DFT results

TiSi3C4 in P3m1; GFN1-xTB (tight binding); elastic constant C13 100.5 GPa; elastic constant C33 326.2 GPa; elastic constant C44 60.23 GPa; Poisson's ratio (Hill average) 0.297; longitudinal speed of sound in a polycrystal 9.640 km/s; transverse speed of sound in a polycrystal 5.182 km/s
rhombohedral Al₅Ni₂ in R3̄m, No. 166; LDA; lattice constant a 2.791 Å; lattice constant c 42.33 Å; density 4.402 g/cm³; mean distance to the nearest neighbour 2.473 Å; shortest distance from Ni to its first shell of neighbours 2.415 Å; longest distance from Ni to its first shell of neighbours 2.431 Å
orthorhombic ordered FeS₀.₅Se₀.₅ in C222, No. 21; LDA; density of states within about 0.4 eV of the Fermi level 1.245 states/eV per atom; largest spin moment on one atom 2.360 μB
CuAu-ordered In₀.₅Ga₀.₅Sb, -1% (001) biaxial strain; LDA; volume 30.0 Å³/atom
trigonal Cd₂SrAs₂ in P3̄m1, No. 164, +3% [11̄00] uniaxial strain, lateral dimensions fixed; PBEsol; energy relative to the unstrained cell 6.541 meV/atom; uniaxial stress, positive in tension 2.919 GPa
NaHZnSiO4 in P212121, +2.25% biaxial strain in the (100) plane, other dimensions held; PBEsol; electron effective mass 0.44 m_e
orthorhombic Ta₂HfC₃ in Cmcm, No. 63; LDA (remark: doubtful: it includes the strain energy of another functional's geometry); formation energy -0.82 eV/atom
orthorhombic WCrN₂ in Pmm2, No. 25, +1% uniaxial deformation along [010]; PBEsol; volume 9.1 Å³/atom
trigonal AlSc₂Y₃N₆ in P3m1, No. 156, P3m1 chemical order, 21% hetero-pairs; PET-MAD-S 1.6 (machine-learned potential); energy relative to the P3m1 order with 29% unlike pairs 4.381 meV/atom
rhombohedral Hf₅SiN₈ in R3̄m, No. 166; PBE; calculated smallest direct gap 1.283 eV
rhombohedral LaAlO3 in R-3c, at 2 GPa; PBEsol; volume 10.7 Å³/atom [observed: LaAlO3 (R-3c) at ambient pressure: volume 11.05 Å³/atom (diffraction)]
Pt3NiGeSi3 in Pm; MACE-MPA-0 (machine-learned potential) (remark: without LO-TO splitting); highest zone-center phonon 395 cm-1
cubic CaB₆ in Pm3̄m, No. 221; PBEsol; volume 10.1 Å³/atom [observed: volume 10.21 Å³/atom (diffraction)]
monoclinic Rb₆ClBr₅ in C2/m, No. 12, -1% (100) biaxial strain; PBEsol; electron effective mass 0.31 m_e
orthorhombic NbHf₂ScO₈ in Cmm2, No. 35; LDA (remark: doubtful); electron effective mass 0.98 m_e
Zr2V2WRe in C2/m; PBE; density of states within about 0.2 eV of the Fermi level 0.806 states/eV per atom